Simulation summary

According to MACE-MPA-0 (machine-learned potential), Ba2MgAs2 in Cmc21 has a volume of 33.3 Å³ per atom.

According to vdW-DF-C09, CoPd3Se6 in R-3 has a volume of 19.1 Å³ per atom.

According to SevenNet-l3i5 (machine-learned potential), Pd4Ni in I4/m has a volume of 14.6 Å³ per atom.

At the LDA level, zinc telluride in C222 shows a volume of 24.4 Å³ per atom. In experiments on ZnTe (F-43m), the volume is 28.08 Å³/atom (diffraction).

According to r2SCAN, CoCu5Al in I4mm has a volume of 11.8 Å³ per atom.

According to r2SCAN, Mg3Zn2Sn in P4/mmm has a volume of 19.5 Å³ per atom.

At the BEEF-vdW level, Sc4GeBiTe2 in P2/m shows a volume of 25.4 Å³ per atom.

According to SevenNet-l3i5+D3(BJ) (machine-learned potential), AgBi2O3F in P2_1/m has a volume of 16.4 Å³ per atom.

According to PBEsol, V5Al3 in I-4m2 has a volume of 13.7 Å³ per atom.

According to PET-OMat-S (machine-learned potential), Mo4Mn5CrFe2 in C2/m has a volume of 12.4 Å³ per atom.

At the r2SCAN+D4 level, SrIn2I4 in C2/m shows a volume of 42.9 Å³ per atom.

At the r2SCAN+rVV10 level, Ru4Ni in Immm shows a volume of 12.9 Å³ per atom.

According to PET-OMAD-S (machine-learned potential), SrScP in P4/nmm has a volume of 27.2 Å³ per atom.

At the EAM (force field) level, MoPt2 in C2/m shows a volume of 15.4 Å³ per atom. Measurements on MoPt2 (Immm) find a volume of 15.06 Å³/atom (diffraction).

According to PET-OMAD-S (machine-learned potential), WPt2Ge3 in Pmc2_1 has a volume of 15.7 Å³ per atom.

According to r2SCAN+D3(BJ), Bi3SbP4S4 in P1 has a volume of 26.5 Å³ per atom.

According to r2SCAN+D3(BJ)-ATM, LaAsS in Pnma has a volume of 23.7 Å³ per atom.

According to r2SCAN, Ag2CdGeS2Se2 in Fmm2 has a volume of 24.7 Å³ per atom.

According to SevenNet-0 (machine-learned potential), Mg2Zn3O5 in Imm2 has a volume of 12.4 Å³ per atom.

According to r2SCAN+rVV10, SrCaB4C4 in I422 has a volume of 11.2 Å³ per atom.

At the r2SCAN level, Cr4Ru8Be3Sn in Pm-3m shows a volume of 12.6 Å³ per atom.

At the r2SCAN level, CdZn2STe2 in Imm2 shows a volume of 27.4 Å³ per atom.

At the r2SCAN+SOC level, TaMo2C in P6_3/mmc shows a volume of 14.0 Å³ per atom.

At the r2SCAN level, Hf3CoGe2 in Pnma shows a volume of 17.7 Å³ per atom.